r2SCAN linear response, Monte Carlo run on NiFeCrO4 in Imma, no. 74, transition: Curie finished: Curie point from linear-response theory = 525 K [measured: NiFeCrO4 (spinel, Fd-3m): Curie temperature = 598 K (sample very weakly magnetic at room temperature)]
r2SCAN linear response, Monte Carlo run on Sr2CrOsO6 in R-3, transition: Curie finished: Curie point from linear-response theory = 568 K [measured: Curie temperature = 725 K (roughly, by SQUID magnetometry, on a polycrystal)]
r2SCAN linear response, Monte Carlo run on TcMnAs in P-62m, no. 189, transition: Curie finished: Curie point from linear-response theory = 610 K
PBE linear response, Monte Carlo run on Sr4CrOsTc2O12 in P4/m, no. 83, transition: Curie finished: Curie point from linear-response theory = 705 K
r2SCAN linear response, Monte Carlo run on Sr2CrRuO6 in Cmc21, no. 36, transition: Curie finished: Curie point from linear-response theory = 642 K
PBE linear response, Monte Carlo run on MnCo3C in Pm-3m, no. 221, transition: Curie finished: Curie point from linear-response theory = 482 K
r2SCAN linear response, Monte Carlo run on Fe3CrO6 in C2, no. 5 finished: Curie point from linear-response theory = 611 K
PBE linear response, Monte Carlo run on MnNiGe in P-62m, no. 189, transition: Curie finished: Curie point from linear-response theory = 468 K
r2SCAN linear response, Monte Carlo run on Cr(SeO3)2 in P21/c, transition: Curie finished: Curie point from linear-response theory = 92 K
r2SCAN linear response, Monte Carlo run on MnInBi2 in I-42d, no. 122, transition: Curie finished: Curie point from linear-response theory = 606 K
PBE+U linear response, Monte Carlo run on FeMoCl6 in Cc, no. 9, transition: Curie finished: Curie point from linear-response theory = 124 K